Computed values

Q: What does SCAN give for CrMoN2 (#8) (+2.4% biaxial strain in the (100) plane, other dimensions held) (remark: doubtful: the cells may differ in a second way, such as a distortion that only some of them made, so their differences needn't come from the stated change)?
A: The density of states within about 0.4 eV of the Fermi level is 0.503 states/eV per atom.

Task: estimate the rVV10 result for ottemannite Sn2S3 (+3% biaxial strain in the (010) plane, other dimensions held) (remark: doubtful).
Answer: electron effective mass 0.63 m_e

Q: What does optB88-vdW give for ordered Si0.5Sn0.5 (#225)?
A: The longitudinal speed of sound in a polycrystal is 4.091 km/s, the transverse speed of sound in a polycrystal is 2.132 km/s and the elastic Debye temperature is 247.0 K.

Q: What does PET-OMAD-S (machine-learned potential) give for a sheet of InSe (+1.5% biaxial strain in its plane)?
A: The energy relative to the unstrained cell is 3.141 meV/atom and the mean in-plane stress, positive in tension is 0.935 N/m.

Task: estimate the DFT-PBEsol result for Ti4V3MoN4 (#25) (-3% biaxial strain in the (010) plane).
Answer: longest distance from N to its first shell of neighbours 2.127 Å and strain normal to the (010) plane 1.534 %

Q: What does HSE06@PBE give for ordered ZnS0.5Se0.5 (#115)?
A: The theoretical smallest direct gap is 2.507 eV.

Q: What does HSE06@PBE give for a sheet of WRe2S6?
A: The electron affinity is 4.09 eV.

Q: What does DFT (LDA) give for Ni6GaBi (#25) (+4.5% biaxial strain in the (010) plane, other dimensions held) (remark: doubtful)?
A: The density of states within about 0.2 eV of the Fermi level is 1.007 states/eV per atom.

Q: What does DFT-PBEsol give for α-LiFeO2-type LiInO2?
A: The lowest optical phonon at the zone centre (negative if imaginary) is 125.8 cm⁻¹.

Task: estimate the DFT-PBEsol result for Ni2AsBr (#187) (at 10 GPa).
Answer: volume 14.4 Å³/atom

Task: estimate the DFT-PBE result for a 2D form of CuGaBr4 (+4% biaxial strain in its plane).
Answer: electron affinity 4.95 eV

Task: estimate the DFT (r2SCAN) result for LaPb2NbO6 (#123).
Answer: volume 16.2 Å³/atom

Task: estimate the DFT-PBEsol result for CaPd2Si2 (#139).
Answer: resistivity times mean free path, ρλ (along c) 11.74 10⁻¹⁶ Ω m²

Q: What does PET-OMat-S (machine-learned potential) give for a sheet of Ga2TeSe (+2% uniaxial strain along a shortest lattice vector)?
A: The lowest optical phonon at the zone centre (negative if imaginary) is 46.82 cm⁻¹.

Q: What does DFT-PBE give for YGa4N5 (#71)?
A: The hole mass (harmonic mean over directions) is 0.298 m_e.

Task: estimate the PBE+D3(BJ) result for ordered W0.25Mo0.75S1.25Se0.75 (#6) (+2% uniaxial strain along [010]).
Answer: lattice constant a 5.510 Å, lattice constant b 3.262 Å, lattice constant c 12.37 Å, density 6.489 g/cm³, mean distance to the nearest neighbour 2.428 Å and shortest distance from S to its first shell of neighbours 2.389 Å

Q: What does DFT (r2SCAN) give for Sn3SiGe2 (#44) (+2% biaxial strain in the (001) plane, other dimensions held) (remark: doubtful)?
A: The density of states within about 0.2 eV of the Fermi level is 0.064 states/eV per atom.

Task: estimate the PW91 result for CdMnTe2 (#65) (+2% biaxial strain in the (100) plane).
Answer: largest spin moment on one atom 4.315 μB

Task: estimate the HSE06@PBE result for ordered Sn0.25Si0.75O2 (#12) (+3% shear strain between [100] and [010]).
Answer: theoretical smallest direct gap 5.003 eV

Q: What does EAM (force field) give for MoAg6 (#225) (-1.5% uniaxial strain along [111], other dimensions held)?
A: The energy relative to the unstrained cell is 2.304 meV/atom and the uniaxial stress, positive in tension is -2.641 GPa.

Q: What does DFT-PBE give for La12Ni6Cd (Im-3)?
A: The volume is 28.1 Å³/atom.

Task: estimate the DFT (LDA) result for Li8TiO6 (#185).
Answer: lattice constant a 5.427 Å, lattice constant c 10.54 Å, density 2.464 g/cm³ and mean distance to the nearest neighbour 1.869 Å

Q: What does DFT (r2SCAN) give for cubic perovskite KZnF3?
A: The volume is 13.3 Å³/atom.
In the lab, it shows a volume of 13.29 Å³/atom (diffraction).

Q: What does DFT-PBE give for Au3Cu (Pm-3m) (+1% biaxial strain in the (001) plane)?
A: The mean Fermi velocity is 9.062 10⁵ m/s, the energy relative to the unstrained cell is 1.208 meV/atom and the mean in-plane stress, positive in tension is 1.053 GPa.

Task: estimate the PET-OMat-S (machine-learned potential) result for Zr10Pb7 (#162).
Answer: lowest optical phonon at the zone centre (negative if imaginary) 56.46 cm⁻¹

Task: estimate the r²SCAN+rVV10 result for ordered Nb0.5Ta0.5TiSi2 (#47) (at 16 GPa).
Answer: theoretical band gap 0.00 eV

Task: estimate the PBE+D3(BJ) result for BiTaC2 (P3m1).
Answer: lattice constant a 3.588 Å, lattice constant c 18.68 Å, density 9.900 g/cm³ and mean distance to the nearest neighbour 2.171 Å

Task: estimate the DFT-PBEsol result for NbC (#225) (on the lattice of HfC).
Answer: elastic constant C44 154.3 GPa, Poisson's ratio (Hill average) 0.191, longitudinal speed of sound in a polycrystal 7.833 km/s, transverse speed of sound in a polycrystal 4.841 km/s and elastic Debye temperature 690.4 K
Experimentally, unstrained NbC (Fm-3m) has a Debye temperature of 761 K (calorimetric, per gram-atom basis, average or preferred value, low-temperature heat capacity). Experimentally, unstrained NbC (cubic, Fm-3m) has a Poisson's ratio of 0.22 (293 K). Experimentally, unstrained NbC (rock salt, Fm-3m) has a C44 of 150 GPa (single crystal).

Q: What does DFT-PBEsol give for InTe (I4/mcm)?
A: The lowest optical phonon at the zone centre (negative if imaginary) is -39.78 cm⁻¹.

Task: estimate the PET-OMat-S (machine-learned potential) result for PbSnSTe (#160) (-1.2% biaxial strain in the (0001) plane).
Answer: volume 29.8 Å³/atom

Q: What does DFT-PBE give for Rb2Bi3 (#69)?
A: The lowest optical phonon at the zone centre (negative if imaginary) is 24.08 cm⁻¹.

Q: What does LDA (VWN) give for BiGaO3 (#194)?
A: The electron effective mass is 0.30 m_e.